DFT results

Crystal; Symmetry; experiment; Method; Incompressibility [GPa]
tetragonal LiBSe2O8; P-4; -; r2SCAN meta-GGA; 27
bonattite (CuSO4·3H2O); -; -; r2SCAN meta-GGA; 45
FeCoB; Fmmm; -; r2SCAN meta-GGA; 263
MgAl2Se4; I-4; -; r²SCAN+rVV10; 40
tetragonal Pd4Hg4CdTe; P-4m2; -; r²SCAN+rVV10; 100
monoclinic ordered Sb2Te1.5Se1.5; Cm; -; r²SCAN+rVV10; 32
Zr3Fe2CoSn3; P-62m; -; r2SCAN meta-GGA; 126
zircon-type YAsO4; -; bulk modulus 142 GPa (zircon, powder, 300 K, high-pressure XRD); r2SCAN meta-GGA; 140
monoclinic Li4CoFeS4; Pc; -; r2SCAN meta-GGA; 34
orthorhombic CuSiO3; Pnma; -; r²SCAN+U; 160
orthorhombic ZrTa3B6; Amm2; -; r2SCAN meta-GGA; 289
hexagonal CuFeSc2O5; P-6m2; -; r²SCAN+U; 172
hexagonal YCo3Al2; P6/mmm; -; DFT (PBEsol); 142
monoclinic ordered ReBr0.5Cl3.5; P2_1/c; -; r²SCAN+rVV10; 15
trigonal Fe5Pd; P-3m1; -; r2SCAN meta-GGA; 178
ZrWN2; C2/m; -; r2SCAN meta-GGA; 300